Calculated properties

Formula	Space group	measured	Theory	Average volume per atom [Å³ per atom]
MnCo2Al3	P4/mmm	-	r2SCAN	12.0
BaCu9Zn4	I4/mcm	-	r2SCAN	14.6
ScMgNiGa2Al10	P4mm	-	PBEsol	16.3
LiWN2	P63/mmc	-	r2SCAN+rVV10	9.5
Sc5S4Cl2	P3m1	-	r2SCAN	19.4
ThOI2	P6_3/mmc	-	HSE06+D3	27.3
MgGaAl2	P4/mmm	-	r2SCAN+rVV10	17.1
In3SeS3	I-43m	-	r2SCAN	23.3
HgBeSe2	I-42d	-	r2SCAN+rVV10	22.1
cubic ScB12	-	volume = 7.80 Å³/atom (diffraction)	r2SCAN	7.8
Y5PtAu4Ga30	P4/m	-	r2SCAN	19.0
ScHf3B8	P6/mmm	-	r2SCAN	9.9
tetragonal Cu2CdGeSe4	-	-	HSE06	23.4
YTa7O19	P-6c2	-	r2SCAN	12.3
chalcopyrite ZnSiSb2	-	-	r2SCAN	27.5
Ge4S5	Immm	-	r2SCAN+rVV10	19.3
AgBi3O6	P2_1/c	-	r2SCAN	15.7
LaYB4C4	P4/mbm	-	r2SCAN	10.9
Y3Te4	Pm-3m	-	r2SCAN+rVV10	32.5
LiPbAt3	P3m1	-	r2SCAN+rVV10	41.2
GeSiTe3	R-3	-	r2SCAN+D4	29.2
two-layer pseudowollastonite (CaSiO3)	-	volume = 13.27 Å³/atom (diffraction)	r2SCAN	13.2
Mg3CdS4	R-3m	-	r2SCAN+rVV10	18.1
CdInSbTe	R3m	-	r2SCAN	35.3